TlCNS (Pbcm, orthorhombic) by PET-MAD-S 1.6 (machine-learned potential) → atomic volume 22 Å³/atom
ZnSiO3 (R3c) by DFT-HSE06 → atomic volume 8 Å³/atom; vs experiment: ZnSiO3 (C2/c): volume = 11.05 Å³/atom (diffraction)
ordered Hf₀.₅Zr₀.₅As₀.₅P₀.₅ (P6̄m2, hexagonal) by PET-OMat-S (machine-learned potential) → atomic volume 19 Å³/atom
CuTeSe (P2₁3, cubic) by DFT-PBEsol → atomic volume 21 Å³/atom
Sc5HfAg4 (P4/mmm) by DFT-r2SCAN → atomic volume 21 Å³/atom
FeNiB (Ima2, orthorhombic) by PET-OMat-S (machine-learned potential) → atomic volume 9 Å³/atom
Mg₂Y₂Pd₈Sn₃Pb (Cm, monoclinic) by DFT-r2SCAN → atomic volume 18 Å³/atom
Sr₄Pt₂Au (R3̄m, rhombohedral) by PET-OMAD-S (machine-learned potential) → atomic volume 28 Å³/atom
In₄Bi₃SbO₈ (R3̄m, rhombohedral) by DFT-PBEsol → atomic volume 16 Å³/atom
ordered Sn₀.₁₂₅Si₀.₃₇₅Ge₀.₅C (Fmm2, orthorhombic) by PET-OMat-S (machine-learned potential) → atomic volume 12 Å³/atom
HfZrS₃ (C2/m, monoclinic) by DFT-PBEsol → atomic volume 19 Å³/atom
CaZn₂GaSi (I4̄m2, tetragonal) by DFT-r2SCAN → atomic volume 18 Å³/atom
InGa₅NP₄As (R3, rhombohedral) by DFT-r2SCAN → atomic volume 20 Å³/atom
Ba₄As₂Se (Fd3̄m, cubic) by DFT-HSE06 → atomic volume 46 Å³/atom
WSe3O12 (C2) by DFT-PBEsol → atomic volume 10 Å³/atom
Mg3Cd2BeS3Te3 (Cm) by DFT-r2SCAN → atomic volume 27 Å³/atom
Zr2NbAg (P4/mmm) by DFT-r2SCAN → atomic volume 20 Å³/atom
La₃LuO₆ (Cm, monoclinic) by DFT-HSE06 → atomic volume 16 Å³/atom
Mg₃BeC₄N₈ (I222, orthorhombic) by DFT-r2SCAN → atomic volume 13 Å³/atom
ZrPtPd2 (P4/mmm) by r2SCAN+SOC → atomic volume 16 Å³/atom
ordered CdSe₀.₂₅Te₀.₇₅ (Amm2, orthorhombic) by Stillinger-Weber (force field) → atomic volume 32 Å³/atom
ordered ZrSe₀.₅S₀.₅ (Imma, orthorhombic) by DFT-PBEsol → atomic volume 19 Å³/atom
Ba2SrEuPd4Zn4 (C2/m) by DFT-PBEsol → atomic volume 24 Å³/atom
Rb₄Cd₄O₂Se₃S (P1, triclinic) by DFT-HSE06 → atomic volume 27 Å³/atom
Nb4VRu (P4/mmm) by DFT-PBEsol → atomic volume 16 Å³/atom
LaPt₄Pd (P6/mmm, hexagonal) by r2SCAN-L → atomic volume 19 Å³/atom
TiVS₂ (P3̄1m, trigonal) by DFT-PBEsol → atomic volume 14 Å³/atom
Ba₂Sr₂Bi₂S (I4/mmm, tetragonal) by DFT-PBEsol → atomic volume 39 Å³/atom
TaCo₆Ga (P4/mmm, tetragonal) by DFT-PBEsol → atomic volume 11 Å³/atom
ferruccite (NaBF₄) (Cmcm, orthorhombic) by optB88-vdW → atomic volume 12 Å³/atom; vs experiment: volume = 12.11 Å³/atom (diffraction)
Sc₄S₄Se (P1̄, triclinic) by MACE-MPA-0 (machine-learned potential) → atomic volume 20 Å³/atom
Mg₃N₂ (P6₃/mmc, hexagonal) by DFT-PBEsol → atomic volume 13 Å³/atom